Computed values

Crystal & Symmetry & System & Functional & Remark & Result & expt. \\
\hline
Ba2VO4 & I4/mmm & +1% biaxial strain in the (100) plane & hybrid DFT (HSE06) & - & volume 15.3 Å³ per atom & - \\
BaMg$_{2}$Bi$_{2}$ & I4/mmm & - & MVS & - & calculated smallest direct gap 1.020 eV & - \\
Cs$_{3}$Ag$_{2}$Br & P4/mmm & - & hybrid DFT (HSE06) & - & volume 45.5 Å³ per atom & - \\
SbF$_{3}$ & Ama2 & - & HSE06+D3 & - & lattice constant a 7.069 Å; lattice constant b 7.449 Å; density 4.499 g/cm³; mean distance to the nearest neighbour 1.967 Å; shortest distance from F to its first shell of neighbours 1.962 Å; longest distance from F to its first shell of neighbours 1.972 Å & a = 7.26, b = 7.46, c = 4.95 Å (diffraction, on the paper's own axes), density 4.38 g/cm³ (288 to 298 K) \\
Ir3Zn & Pmmm & - & DFT (r2SCAN) & - & volume 14.0 Å³ per atom & - \\
MgRh$_{2}$NiC & P4/mmm & (110)-plane biaxial strain: -2.4%, cell clamped out of plane & WC & - & density of states within about 0.2 eV of the Fermi level 0.259 states/eV per atom; energy relative to the unstrained cell 22.69 meV/atom; mean in-plane stress, positive in tension -12.81 GPa & - \\
Cu$_{3}$Sc$_{3}$SiSe$_{8}$ & P-4 & - & r2SCAN+SOC & - & calculated band gap 1.36 eV & - \\
InCdF$_{2}$Cl & P4mm & - & hybrid DFT (HSE06) & - & calculated band gap 2.68 eV & - \\
15R-ZnS & R3m & +4.5% biaxial strain in the (0001) plane, other dimensions held & Stillinger-Weber (force field) & - & energy relative to the unstrained cell 39.54 meV/atom; mean in-plane stress, positive in tension 7.127 GPa & - \\
Ag$_{4}$TeS$_{7}$ & P1 & +1.2% equibiaxial strain in (001) & DFT-PBEsol & doubtful & mean electronic relative permittivity 9.827; long-wavelength refractive index (mean over directions) 3.135 & - \\
Ba$_{3}$P$_{2}$ & P-3m1 & - & DD-RSH-CAM & - & calculated smallest direct gap 1.199 eV & - \\
zinc-blende GaN & F-43m & +4.5% shear strain between [110] and [001] & DD-r2SCANH+SOC & - & calculated band gap 3.29 eV & unstrained GaN (zincblende, F-43m): band gap 3.3 eV (0 K) \\
Cs$_{6}$Te$_{2}$SeS & P3 & - & r2SCAN+SOC & - & formation energy -1.22 eV per atom & - \\
Na2CdSiSeTe3 & Cm & - & r2SCAN+rVV10+SOC & - & volume 30.3 Å³ per atom & - \\
SrCu2SiS4 & I-42m & +3.6% biaxial strain in the (001) plane, other dimensions held & r2SCAN+D3(BJ)-ATM & - & static dielectric constant 12.1 & - \\
MgCd$_{3}$S$_{4}$ & I-42m & - & OFR2 & - & volume 24.2 Å³ per atom & - \\